Calculated properties

| Formula | Space group | Case | Functional | Atomic volume [Å^3/atom] | measured |
|---|---|---|---|---|---|
| cubic perovskite Cl3CsTl | Fm-3m | +1.5% uniaxial deformation along [111] | LDA | 31.6 | - |
| strontium calcium fluoride SrCa2F6 | P-3m1 | - | r2SCAN | 14.3 | - |
| O9RuSr3TiZr | P3m1 | - | MACE-MPA-0 (machine-learned potential) | 13.2 | - |
| lead mercury sulfide PbHgS2 | P3m1 | - | r2SCAN+rVV10 | 29.8 | - |
| lithium scandium cobalt hydride LiScCoH5 | P4/nmm | -1.5% biaxial strain parallel to (001) | PBE | 8.2 | - |
| tungsten sulfide WS3 | P4/ncc | at 1.5 GPa | PBEsol | 22.1 | - |
| ordered W0.5Mo0.5O3 | Pmm2 | - | PBEsol | 13.9 | - |
| ordered Ta0.5Nb0.5N | P3m1 | +2% uniaxial deformation along [11-20] | PBEsol | 10.6 | - |
| Bi-Pd compound Bi2Pd | I4/mmm | -2.4% biaxial strain parallel to (001) | LDA | 23.5 | unstrained Bi2Pd (I4/mmm): volume = 24.46 Å³/atom (diffraction) |
| zinc-blende CTi | - | - | PET-OMAD-S (machine-learned potential) | 12.9 | CTi (Fm-3m): volume = 10.13 Å³/atom (diffraction) |
| trigonal kalsilite (AlKO4Si) | - | - | r2SCAN | 14.4 | volume = 14.32 Å³/atom (diffraction) |
| HgMnSSe | P3m1 | - | PBEsol | 24.9 | - |
| TiZrN2 | P4/mmm | at 2 GPa | r2SCAN | 10.9 | - |
| gold gallium aluminum hydride Au6GaAlH12 | R-3m | at 3 GPa | rev-vdW-DF2 | 12.0 | - |
| Na6GeTe | P-6m2 | - | PBE | 29.7 | - |
| Mo-Ir-Ag-Cu compound MoIrAgCu | P3m1 | - | PBE | 15.2 | - |
| lead tin magnesium sulfide Pb3Sn2MgS6 | P4mm | at 0.5 GPa | LDA | 22.9 | - |
| rock-salt NSc | - | - | LDA | 10.9 | volume = 11.39 Å³/atom (diffraction) |
| Mn-Co-Ni-Al compound MnCo2NiAl4 | Cmmm | - | PBEsol | 11.7 | - |
| ordered InP0.5As0.5 | F-43m | - | MACE-MPA-0 (machine-learned potential) | 28.1 | - |
| Br2FNaSn | P4/mmm | - | PET-MAD-S 1.6 (machine-learned potential) | 30.6 | - |
| cesium lanthanum vanadium oxide Cs2LaV2O7 | P-1 | - | PBE+U | 16.0 | - |
| strontium zirconium oxide SrZrO3 | Cmcm | - | vdW-DF | 14.7 | SrZrO3 (Pnma): volume = 13.79 Å³/atom (diffraction) |
| tantalum niobium nitride Ta2NbN3 | P-6 | -2% biaxial strain parallel to (10-10) | PBEsol | 10.9 | - |
| Mn-Fe-Ni compound MnFe2Ni3 | Pmmm | +1.5% biaxial strain parallel to (100) | MEAM (force field) | 11.8 | - |
| Sb2O3 | Pccn | - | PBEsol | 16.5 | volume = 16.50 Å³/atom (diffraction) |
| β-tin-type InSb | - | +1% biaxial strain parallel to (001) | r2SCAN | 27.9 | unstrained InSb (F-43m): volume = 33.85 Å³/atom (diffraction) |
| sodium manganese phosphide NaMnP | P4/nmm | -1.5% biaxial strain parallel to (100) | PBEsol | 15.8 | - |
| hafnium silicide Hf5Si3 | P6_3/mcm | - | LDA | 17.6 | - |
| lanthanum cobalt nickel selenide La2CoNiSe6 | R-3 | - | SevenNet-l3i5 (machine-learned potential) | 21.5 | - |
| Ta-W compound TaW2 | I4/mmm | - | PET-MAD-S 1.6 (machine-learned potential) | 16.5 | - |
| tetragonal OSZr | - | +1% uniaxial deformation along [110] | MACE-MPA-0 (machine-learned potential) | 14.0 | unstrained OSZr (P213): volume = 15.40 Å³/atom (diffraction) |